Simulation summary

crystal & space group & theory & remark & bulk modulus [GPa] & measured \\
\hline
Cu2GeS2Se & Imm2 & SevenNet-0 (machine-learned potential) & - & 67 & - \\
ordered In0.6Ga0.4P0.4As0.6 & Cm & MACE-MPA-0 (machine-learned potential) & - & 61 & - \\
VPd2Cu & P4/mmm & PBEsol & - & 200 & - \\
AuRhO2 & P6_3/mmc & PBEsol & - & 193 & - \\
Mn12W2CrFe & Imm2 & PBEsol & - & 255 & - \\
K4SrCd3Bi4 & I-42m & r2SCAN & - & 20 & - \\
La2PtSe & P6_3/mmc & PET-OMAD-S (machine-learned potential) & - & 71 & - \\
RuRh2Ga3 & P4/mmm & PBEsol & - & 218 & - \\
ordered Al2Sn0.5Si0.5Se & I-4 & WC & - & 56 & - \\
LiTaCoGa & F-43m & PBEsol & - & 170 & - \\
RaMnSbF & P4/nmm & PBEsol & not the ground state & 44 & - \\
ordered CdSe0.25S0.25Te0.5 & I-4 & Stillinger-Weber (force field) & - & 49 & - \\
clausthalite (lead selenide) & - & HISS & - & 54 & bulk modulus = 54 GPa (cubic, from single-crystal elastic constants) \\
CaSnS2 & P4/mmm & PBEsol & - & 62 & - \\
AlGeSe & C2/m & rVV10 & - & 36 & - \\
NiAu3As8 & R-3 & HSE06 & - & 109 & - \\
zinc-blende scandium nitride & - & optB86b-vdW & - & 146 & ScN (Fm-3m): bulk modulus = 221 GPa (powder, synchrotron XRD in a diamond anvil cell to 53.9 GPa) \\
CaPtPdGa2 & P4/nmm & PBEsol & - & 109 & - \\
Zr3Mn3Ir3SiGe2 & Imm2 & SevenNet-l3i5 (machine-learned potential) & doubtful: it relaxed to a cell whose proportions differ from the given one's by over 8% & 142 & - \\
Sc4RhAu2Ag & R-3m & PBEsol & - & 117 & - \\
K2SrCdBi2 & P-4m2 & LDA & - & 24 & - \\
NbAu5 & P2/m & PBEsol & - & 179 & - \\
Hf6CN & P-31c & SevenNet-0 (machine-learned potential) & - & 150 & - \\
ordered Rb2S0.5Te0.5 & R-3m & MACE-MPA-0+D3(BJ) (machine-learned potential) & - & 15 & - \\
CaCu3SiGe3O12 & R-3 & r2SCAN & - & 244 & - \\
MgLa2Co2 & Immm & MACE-MPA-0 (machine-learned potential) & doubtful: it relaxed to a cell whose proportions differ from the given one's by over 8% & 45 & - \\
Ti2Au2AlTl & P-4m2 & HSE06 & - & 124 & - \\
ordered KIrTe0.5Se1.5 & Cm & MACE-MPA-0 (machine-learned potential) & - & 52 & - \\
CsRbNiCl5 & Imm2 & SOGGA & - & 12 & - \\
CsK2InBr4 & I4/mmm & PBEsol & - & 16 & - \\
ordered In0.5Ga0.5P & Cmmm & PBEsol & - & 68 & - \\
MgNi4Ag4 & I4/mmm & SevenNet-l3i5 (machine-learned potential) & - & 117 & - \\